Computed values

radium vanadium oxide (RaVO₃) in #194 / r2SCAN+U / max. atomic moment 0.55 Bohr magnetons / μ_0M_s 0.00 T / ferromagnetic stabilization energy relative to the lowest competing magnetic order -85 meV per magnetic atom
scandium vanadium silicide (Sc₂VSi₂) in #71 / GGA-PBE / max. atomic moment 1.69 Bohr magnetons / μ_0M_s 0.32 T / modulus of the electron spin polarization P(EF) 25 % / ferromagnetic stabilization energy relative to the lowest competing magnetic order 12 meV per magnetic atom
HfV2Sn in Fm-3m / r²SCAN / max. atomic moment 2.57 Bohr magnetons / μ_0M_s 0.00 T / ferromagnetic stabilization energy relative to the lowest competing magnetic order -608 meV per magnetic atom
lithium zinc iridium oxide (Li₄ZnIrO₆) in #5 / r²SCAN / max. atomic moment 1.13 Bohr magnetons / μ_0M_s 0.00 T / ferromagnetic stabilization energy relative to the lowest competing magnetic order -50 meV per magnetic atom
strontium cobalt iron oxide (Sr₂CoFeO₆) in #123 / r²SCAN / max. atomic moment 2.89 Bohr magnetons / μ_0M_s 0.67 T / modulus of the electron spin polarization P(EF) 34 % / ferromagnetic stabilization energy relative to the lowest competing magnetic order 27 meV per magnetic atom [observed: SrFe0.5Co0.5O3 (alloy, Pm-3m): saturation moment per atom 0.604 μB]
Co₃Ni₂Rh intermetallic in #189 / r²SCAN / max. atomic moment 2.02 Bohr magnetons / μ_0M_s 1.38 T / modulus of the electron spin polarization P(EF) 39 % / ferromagnetic stabilization energy relative to the lowest competing magnetic order 475 meV per magnetic atom
europium zirconium niobium nitride (EuZr₂NbN₄) in #194 / r²SCAN (remark: the magnetic order is undecided) / max. atomic moment 6.57 Bohr magnetons / μ_0M_s 0.82 T / modulus of the electron spin polarization P(EF) 23 % / ferromagnetic stabilization energy relative to the lowest competing magnetic order 3 meV per magnetic atom
cobalt hexafluorozirconate (CoZrF₆) in #2 / r2SCAN+U / max. atomic moment 2.66 Bohr magnetons / μ_0M_s 0.29 T / ferromagnetic stabilization energy relative to the lowest competing magnetic order 0.0 meV per magnetic atom
ScMn6Ga6 in Amm2 / r²SCAN / max. atomic moment 3.32 Bohr magnetons / μ_0M_s 0.00 T / modulus of the electron spin polarization P(EF) 0.0 %
potassium manganese sulfide (KMnS₂) in #15 / r2SCAN+rVV10 / max. atomic moment 3.26 Bohr magnetons / μ_0M_s 0.00 T / ferromagnetic stabilization energy relative to the lowest competing magnetic order -159 meV per magnetic atom
barium nickel rhodium oxide (Ba₂NiRhO₆) in #166 / r2SCAN+U / max. atomic moment 1.62 Bohr magnetons / μ_0M_s 0.17 T / ferromagnetic stabilization energy relative to the lowest competing magnetic order -17 meV per magnetic atom
nickel manganese rhenium oxide (Ni₂MnReO₆) in #146 / r²SCAN / max. atomic moment 2.87 Bohr magnetons / μ_0M_s 0.23 T / ferromagnetic stabilization energy relative to the lowest competing magnetic order -115 meV per magnetic atom
lithium copper iron oxide (Li₃CuFe₂O₆) in #12 / r2SCAN+U / max. atomic moment 3.98 Bohr magnetons / μ_0M_s 0.00 T / ferromagnetic stabilization energy relative to the lowest competing magnetic order -6 meV per magnetic atom
manganese ruthenium bromide (MnRuBr₆) in #162 / r2SCAN+U / max. atomic moment 4.49 Bohr magnetons / μ_0M_s 0.14 T / ferromagnetic stabilization energy relative to the lowest competing magnetic order 2.9 meV per magnetic atom
lutetium manganese iron oxide (Lu₂MnFeO₆) in #14 / r2SCAN+U (remark: the magnetic order is undecided) / max. atomic moment 3.89 Bohr magnetons / μ_0M_s 0.00 T / ferromagnetic stabilization energy relative to the lowest competing magnetic order -82 meV per magnetic atom
NiFeF6 in C2/m / r2SCAN+U / max. atomic moment 4.04 Bohr magnetons / μ_0M_s 0.23 T
Hf₂Re₃Fe intermetallic in #194 / r²SCAN / max. atomic moment 2.68 Bohr magnetons / μ_0M_s 0.00 T / modulus of the electron spin polarization P(EF) 0.0 % / ferromagnetic stabilization energy relative to the lowest competing magnetic order -56 meV per magnetic atom
Cs₃MnO₂(SeO₃) in #2 / r2SCAN+U / max. atomic moment 3.07 Bohr magnetons / μ_0M_s 0.00 T / ferromagnetic stabilization energy relative to the lowest competing magnetic order -32 meV per magnetic atom
TlBaAcCuO₅ in #4 / r²SCAN / max. atomic moment 0.50 Bohr magnetons / μ_0M_s 0.00 T / ferromagnetic stabilization energy relative to the lowest competing magnetic order -76 meV per magnetic atom
Fe(OH)Cl in #12 / r2SCAN+rVV10 / max. atomic moment 3.37 Bohr magnetons / μ_0M_s 0.00 T / ferromagnetic stabilization energy relative to the lowest competing magnetic order -6 meV per magnetic atom
barium zinc neptunium nitride (BaZnNpN₃) in #11 / r²SCAN / max. atomic moment 1.86 Bohr magnetons / μ_0M_s 0.00 T / ferromagnetic stabilization energy relative to the lowest competing magnetic order -0.2 meV per magnetic atom
brannerite-type manganese metavanadate / r²SCAN (remark: the magnetic order is undecided) / max. atomic moment 3.95 Bohr magnetons / μ_0M_s 0.00 T / ferromagnetic stabilization energy relative to the lowest competing magnetic order -1 meV per magnetic atom
LuMn2S4 in Fd-3m / r²SCAN / max. atomic moment 4.15 Bohr magnetons / μ_0M_s 0.70 T / modulus of the electron spin polarization P(EF) 100 % / ferromagnetic stabilization energy relative to the lowest competing magnetic order 41 meV per magnetic atom
yttrium uranium telluride (Y₂UTe₆) in #71 / GGA-PBE / max. atomic moment 2.57 Bohr magnetons / μ_0M_s 0.00 T / modulus of the electron spin polarization P(EF) 0.0 % / ferromagnetic stabilization energy relative to the lowest competing magnetic order -2 meV per magnetic atom
LiFeO2 in Imma / r2SCAN+U / max. atomic moment 3.93 Bohr magnetons / μ_0M_s 0.00 T / ferromagnetic stabilization energy relative to the lowest competing magnetic order -119 meV per magnetic atom [observed: LiFeO2 (tetragonal, I41/amd): ordered moment 4.5 μB (for Fe, 77 K)]
cobalt vanadium chloride (CoV₂Cl₆) in #34 / r2SCAN+U+rVV10 / max. atomic moment 2.67 Bohr magnetons / μ_0M_s 0.00 T / ferromagnetic stabilization energy relative to the lowest competing magnetic order -97 meV per magnetic atom
gallium chromium tungsten oxide (GaCrWO₆) in #102 / r2SCAN+U / max. atomic moment 2.41 Bohr magnetons / μ_0M_s 0.00 T / ferromagnetic stabilization energy relative to the lowest competing magnetic order -3 meV per magnetic atom
Al17Mo4S32 in R3m / r²SCAN (remark: the magnetic order is undecided) / max. atomic moment 0.26 Bohr magnetons / μ_0M_s 0.01 T
scandium iron silicide (ScFe₂Si₂) in #139 / r²SCAN / max. atomic moment 2.50 Bohr magnetons / μ_0M_s 0.79 T / modulus of the electron spin polarization P(EF) 7 % / ferromagnetic stabilization energy relative to the lowest competing magnetic order 54.9 meV per magnetic atom
manganese nickel gallium carbide (Mn₂NiGaC) in #123 / r²SCAN / max. atomic moment 2.91 Bohr magnetons / μ_0M_s 0.00 T / modulus of the electron spin polarization P(EF) 0.0 % / ferromagnetic stabilization energy relative to the lowest competing magnetic order -46 meV per magnetic atom
calcium cobalt nickel boride (CaCo₂NiB₂) in #65 / r²SCAN / max. atomic moment 0.62 Bohr magnetons / μ_0M_s 0.00 T / modulus of the electron spin polarization P(EF) 0.0 % / ferromagnetic stabilization energy relative to the lowest competing magnetic order -18 meV per magnetic atom
CaYFe3O8 in P1 / r²SCAN / max. atomic moment 3.78 Bohr magnetons / μ_0M_s 0.00 T / ferromagnetic stabilization energy relative to the lowest competing magnetic order -84 meV per magnetic atom